Computed values

Calculations on r-boron nitride (R3m) with rVV10 yield a theoretical Eg^dir of 4.651 eV. As measured, BN (hexagonal (layered), P63/mmc) has a smallest direct gap of 6.42 eV (film, 300 K, photocurrent excitation spectroscopy). With r2SCAN0, we obtain for tetrachlorosilane (I4̄3m) (at 0.5 GPa) a theoretical Eg^dir of 8.673 eV. With HSE06+D3, we obtain for C₁₄H₁₂Cl₆Si₂ (P1̄) (at 1 GPa) a theoretical Eg^dir of 5.167 eV. Calculations on Sc4C3 (I-43d) with HSE06 yield a theoretical Eg^dir of 1.037 eV. Calculations on tin(IV) sulfide (R3̄m) (+0.5% biaxial strain in the (10-10) plane) with vdW-DF yield a theoretical Eg^dir of 1.735 eV. When unstrained SnS2 (CdI2 type (C6), P-3m1) is measured, the smallest direct gap is 2.88 eV (direct transition, optical absorption). Calculations on cubic barium tin oxide (Pm3̄m) (at 2 GPa) with HSE06 yield a theoretical Eg^dir of 3.206 eV. In experiments on BaSnO3 (cubic perovskite, Pm-3m) at ambient pressure, the smallest direct gap is 3.57 eV (single crystal, 300 K, STEM-EELS). Calculations on BaSr₂Ti₃O₉ (P3̄m1) (+2.4% biaxial strain in the (0001) plane) with mBJ yield a theoretical Eg^dir of 2.807 eV. With GW (G0W0@r2SCAN), we obtain for monoclinic AgCNS (+4.5% shear strain between [100] and [010]) a theoretical Eg^dir of 4.085 eV. With r2SCAN, we obtain for scheelite lutetium vanadate (+3% uniaxial strain along [110], other dimensions held) a theoretical Eg^dir of 2.816 eV. When unstrained LuVO4 (I41/amd) is measured, the band gap is 3.87 eV (luminescence excitation spectra). Calculations on Sr₂Ca₂Sb₂Se (I4/mmm) (at 1 GPa) with SCAN yield a theoretical Eg^dir of 1.387 eV. With HSE06@PBE, we obtain for 6H-ZnS (P63mc) a theoretical Eg^dir of 3.433 eV. Measurements on it find a band gap of 3.84 eV (6H). Calculations on ScZrNO₂ (I2₁2₁2₁) with HSE06 yield a theoretical Eg^dir of 3.857 eV and a hole effective mass (harmonic mean over directions) of 0.911 m₀.